Cd2Te3O9 (P21/c): calculated and measured properties

### Volume
| source | value | notes |
|---|---|---|
| r2SCAN+rVV10 | 13.47 Å³/atom | calculated |
| expt. | 13.52 Å³/atom | diffraction |